Calculated properties

r2SCAN run on alpha-SrSiO3 (C2/c), neutral Sr vacancy, site 4c at 0.25 0.25 0, Sr-rich finished: defect formation energy = 11.6 eV
r2SCAN run on tetragonal Sr₄YIn₅(001) surface (P4/mmm), top layer half a layer of Sr, then In, Sr, In, Sr and In and, on the other side, top layer half a layer of Sr, then In finished: mean surface energy γ = 0.85 J m⁻², mean direction-averaged surface stress (tensile positive) = 0.6 N/m
r2SCAN+rVV10 with HSE06 band edges run on Ag2CdGeTeSe3 (Cm), Se vacancy, site 4b at 0.36 0.27 0.25, in the growth that favours it most (remark: further charges may be stable) finished: formation energy ΔEf with the Fermi level at the center of the bandgap = 1.55 eV
r2SCAN run on wurtzite GaN (P6₃mc), Be dopant on a Ga site paired with a Be dopant on a Ga site finished: lowest energy found relative to the nearest-neighbour configuration for defects 4.5 Å apart in charge state -2 = -0.23 eV
r2SCAN run on anatase TiO2 (I41/amd), (001) surface, ending in O over Ti finished: position of filled surface states above the valence band edge = 0.37 eV, isotropic part of the surface stress tensor (positive for tension) = 2.7 N/m
r2SCAN+rVV10 with HSE06 band edges run on monoclinic Cu₂ZnGeTe₃S (Cm), Al dopant on a Zn site, defect formation energy minimized over growth conditions finished: charge-state +1 formation energy (EF at the VB maximum) = 0.58 eV, charge-state 0 formation energy (EF at the VB maximum) = 1.05 eV
r2SCAN run on LaIr2Ge2 (P4/nmm), (001) surface, ending in La over Ir and, on the other side, ending in Ge over 2 Ir finished: mean surface energy γ = 1.44 J m⁻², mean direction-averaged surface stress (tensile positive) = 1.2 N/m
DD-RSH-CAM run on B-Ta₂O₅, Ce dopant on a Ta site finished: (+1/0) thermodynamic transition level above the valence band edge = 1.66 eV, (+1/0) thermodynamic transition level below the conduction band edge = 4.05 eV, (0/-1) thermodynamic transition level above the valence band edge = 1.73 eV, (0/-1) thermodynamic transition level below the conduction band edge = 3.98 eV, (-1/-2) thermodynamic transition level above the valence band edge = 4.29 eV, (-1/-2) thermodynamic transition level below the conduction band edge = 1.42 eV
r2SCAN run on Pr2Mn3Sb4S12 (P-1), (-131) surface, ending in S over PrSb, from the bulk band edges (remark: 4f levels left out) finished: CBM depth below vacuum = 3.5 eV
r2SCAN+U run on calcite-type FeBO₃(10-14) surface, top layer O, then FeBO finished: shift of the outer O atoms toward the vacuum, relative to the slab midplane = -0.05 Å
r2SCAN run on ZrP2O7 (Pa-3) finished: mean atomic volume = 15 Å^3/atom; vs observed: volume = 14.02 Å³/atom (diffraction)
PBE0 run on β-Ga₂O₃, In dopant on a Ga site paired with a native O interstitial finished: (+1/0) thermodynamic transition level above the valence band edge = 1.85 eV, (0/-2) thermodynamic transition level above the valence band edge = 3.46 eV